r²SCAN+rVV10 run on C15 HoPt2 finished: lattice parameter a = 7.582 Å [expt.: a = 7.591 Å (diffraction)]
GGA-PBE run on CsCl-type TiOs finished: lattice parameter a = 3.094 Å [expt.: a = 3.081 Å (B2)]
r²SCAN+D4 run on anatase TiO2 in I41/amd finished: lattice parameter a = 3.771 Å, c-axis length = 9.553 Å [expt.: a = 3.785, c = 9.513 Å (anatase, powder, diffraction database)]
optB88-vdW run on half-Heusler TiNiSn in F-43m finished: lattice parameter a = 5.935 Å [expt.: a = 5.927 Å (MgAgAs type (half-Heusler))]
PBE+D3 run on Tl2O in #166 finished: lattice parameter a = 3.568 Å, c-axis length = 37.841 Å [expt.: a = 3.516, c = 37.84 Å (diffraction)]
HSE run on WOF4 in #2 (remark: it relaxed far from the starting structure) finished: lattice parameter a = 5.820 Å, unit cell dimension b = 9.188 Å, c-axis length = 9.274 Å, unit cell angle ∠(b, c) = 110.17 deg, angle between the a and c axes = 91.10 deg, unit cell angle ∠(a, b) = 90.90 deg
revPBE+D3 run on MgNb2O6 in Pbcn finished: lattice parameter a = 14.216 Å, unit cell dimension b = 5.733 Å, c-axis length = 5.033 Å [expt.: a = 14.188, b = 5.7, c = 5.033 Å (diffraction, on the paper's own axes)]
revPBE run on La3Si2 in #127 finished: lattice parameter a = 7.979 Å, c-axis length = 4.478 Å [expt.: a = 7.87, c = 4.5 Å]